Calculated properties

orthorhombic InGa₃SbAs₃ [Amm2]
functional: M06
computed E_g: 0.2 eV

orthorhombic Sr₃MgO₄ [Cmmm]
functional: DFT (PBEsol)
computed E_g: 3.2 eV

trigonal ZrTi₂Se₆ [P-3m1], -3.6% [1-100] uniaxial strain, lateral dimensions fixed
functional: HSE12s
computed E_g: 0.0 eV

MoIrAl [Imma]
functional: HISS
computed E_g: 0.0 eV

hexagonal BaPdO₃ [P6₃22], cell parameters taken from CaPdO₃
functional: r2SCAN+D3(BJ)
computed E_g: 2.0 eV

Hf2TiSe4Te2 [P3m1]
functional: HSE06+D3(BJ)
computed E_g: 0.0 eV

monoclinic MgZn₂CdTe₄ [Pm]
functional: HSE06 hybrid DFT
computed E_g: 2.1 eV

Be6Te5O [P31m]
functional: DFT-LDA
computed E_g: 1.3 eV

tetragonal KNaTl₂Si₂ [P4mm]
functional: r2SCAN meta-GGA
computed E_g: 0.0 eV

Pb4SnS5 [R-3m]
functional: HSE06 hybrid DFT
computed E_g: 0.6 eV
measured: Pb0.8Sn0.2S (alloy, Pnma): band gap = 1.22 eV (295 K, diffuse reflectance)

SrAuSi3 [Fmm2]
functional: DFT (PBEsol)
computed E_g: 0.0 eV
measured: SrAuSi3 (phase not stated): band gap = 0 eV (a metal, no gap)

tetragonal CaSiN₂ [I-42d]
functional: HSE06 hybrid DFT
computed E_g: 5.4 eV
measured: CaSiN2 (Pbca): optical gap = 4.5 eV (at an unstated temperature, by diffuse reflectance)

monoclinic AlIn₃N₂PAs [Pm]
functional: HSE06 hybrid DFT
computed E_g: 0.0 eV

trigonal SiGe₄C [P3m1], at a pressure of 3 GPa
functional: r2SCAN+D3(BJ)
computed E_g: 0.0 eV

orthorhombic InAl₄SbAs₄ [Imm2], (001) in-plane biaxial strain of +0.5%
functional: sX-LDA
computed E_g: 1.2 eV

orthorhombic PrNiC₂ [Amm2]
functional: HSE06 hybrid DFT
computed E_g: 0.0 eV

trigonal HfSi₂C₃ [P3m1]
functional: MS0
computed E_g: 1.4 eV

RbClF2 [R-3m]
functional: DD-RSH-CAM
computed E_g: 9.5 eV

YAuCuIn [Imm2]
functional: HSE06 hybrid DFT
computed E_g: 0.0 eV

monoclinic GaSBr [C2/m]
functional: rVV10
computed E_g: 2.0 eV

trigonal La₃GeTe₂ [P-3m1]
functional: HISS+SOC
computed E_g: 0.0 eV

hexagonal SrIn₂P₂ [P6₃/mmc]
functional: GW (G₀W₀@r2SCAN)
computed E_g: 1.0 eV

monoclinic Cd₂MnI₅Cl [Cm], -1.5% uniaxial strain parallel to [100]
functional: DFT-LDA
computed E_g: 0.9 eV

monoclinic Sc₄PAsBi₂ [P2/m], shear strain of +3.6% between the [010] and [001] directions
functional: DFT (PBEsol)
computed E_g: 0.0 eV

monoclinic OsHBr₆ [C2/m], at a pressure of 4 GPa
functional: DFT-LDA
computed E_g: 0.0 eV

monoclinic SnGeO₄ [P2/c]
functional: DFT (PBEsol)
computed E_g: 1.6 eV

orthorhombic ZrRhPdAu [Pmmm], +0.8% uniaxial strain parallel to [010]
functional: SOGGA
computed E_g: 0.0 eV

zinc-blende AlAs [F-43m], +1.5% biaxial strain in the (001) plane, other dimensions held
functional: DFT (PBEsol)
computed E_g: 1.3 eV
measured: unstrained AlAs (zinc blende, F-43m): band gap = 2.2 eV (300 K)

GaAlN2 [P3m1], -1.2% biaxial strain in the (10-10) plane
functional: r2SCAN meta-GGA
computed E_g: 3.5 eV

TiWVC3 [P3m1], +0.5% biaxial strain in the (10-10) plane
functional: r2SCAN meta-GGA
computed E_g: 0.0 eV

trigonal CsNaHgF₆ [P312]
functional: HISS+SOC
remark: doubtful
computed E_g: 1.4 eV

orthorhombic Ca₂PdZn₂ [Immm]
functional: vdW-DF-cx
computed E_g: 0.0 eV